Computed values

Within DFT-PBEsol, tetragonal AgIn2Sn2 (I4mm, no. 107) is found to have a near-Fermi-level density of states (DOS, window half-width ≈ 0.2 eV) of 0.453 states/eV per atom.
cubic Co (Fm-3m, no. 225) was studied in DFT-PBEsol, where its elastic stiffness constant C44 equals 169.0 GPa, its highest spin magnetic moment among all atomic sites equals 1.732 μB, its Poisson's ratio (Voigt–Reuss–Hill average) equals 0.286, its vL (polycrystal) equals 6.564 km/s, its shear sound speed (polycrystalline) equals 3.592 km/s and its Debye temperature ΘD from the average sound velocity equals 546.1 K. As measured, it has a C44 of 92 GPa (298 K), a Poisson's ratio of 0.337 (β (fcc), 298 K) and a Debye temperature of 410 K (cubic). As measured, Co (P63/mmc) has a longitudinal speed of sound of 5.73 km/s (polycrystal) and a transverse speed of sound of 3000 m/s. As measured, Co (cubic close-packed (fcc), nanocrystalline, Fm-3m) has an ordered moment of 1.8 μB (film, 21.6 nm, for Co, 300 K, SQUID magnetometry).
Within DFT-r2SCAN, hexagonal ordered Sn0.5Ge0.5 (P63mc, no. 186) (-1.6% strain applied along the [11-20] axis) (remark: without LO-TO splitting) is found to have a highest-frequency Γ mode without LO–TO splitting of 240 cm⁻¹.
Within DFT (LDA), K2SiF6 (Fm-3m) (-1% biaxial strain in the (111) plane) is found to have a static dielectric constant of 4.7.
Within WC, rhombohedral GeSnSeTe (R3m, no. 160) is found to have a hole eff. mass (directional harmonic avg.) of 0.129 m₀.
Within DFT-PBE, WMoO6 (P4/n) (+1% biaxial strain in the (001) plane) is found to have a cell parameter a of 5.331 Å, a c-axis lattice parameter of 8.126 Å, a crystal density of 5.404 g/cm³, an average nearest-neighbour interatomic distance of 1.823 Å, a distance from tungsten to the closest atom in its first coordination shell of 1.750 Å and a longest W bond length in the first coordination shell of 1.918 Å.
tetragonal Mn3Co3Pt2 (P4mm, no. 99) was studied in DFT-PBE (remark: not the ground state), where its magnetic moment per atom equals 2.08 Bohr magnetons per atom.
A sheet of CuAlI4 was studied in PBE+D3(BJ), where its lowest q = 0 optical phonon frequency ν_opt (minus sign if imaginary) equals -124.5 cm⁻¹.
Within DFT-r2SCAN, hexagonal LuCo3P2 (P6/mmm, no. 191) is found to have a magnetic moment per atom of 0.05 Bohr magnetons per atom.
tetragonal ordered In0.5Al0.5Sb (P-4m2, no. 115) (+1.6% strain applied along the [001] axis) was studied in GW (G₀W₀@LDA), where its calculated smallest direct gap equals 0.976 eV.
trigonal WHf3Se5Te3 (P3m1, no. 156) (in the WMo3Se5Te3 lattice) was studied in DFT-HSE06, where its calculated band gap equals 0.00 eV.
Pd2SeTe (P-6m2) (+1% biaxial strain in the (11-20) plane) was studied in PET-OMAD-S (machine-learned potential), where its strain energy equals 1.045 meV atom⁻¹ and its mean in-plane stress σ∥ (positive = tensile) equals 0.850 GPa.
monoclinic K2Mn3GaO8 (C2/m, no. 12) was studied in PBE+U, where its E_form equals -1.83 eV per atom.
tetragonal Y2PCl3 (P4/mmm, no. 123) was studied in MACE-MPA-0 (machine-learned potential) (remark: without LO-TO splitting), where its highest-frequency Γ mode without LO–TO splitting equals 244 cm⁻¹.
Within PET-OMAD-S (machine-learned potential), tetragonal AlVO4 (I-4m2, no. 119) is found to have a cell volume per atom of 10.1 Å^3/atom.
Within DFT-PBEsol, tetragonal V2H (I41/amd, no. 141) ((001)-plane biaxial strain: -3%, cell clamped out of plane) (remark: doubtful) is found to have a strain energy of 28.10 meV atom⁻¹.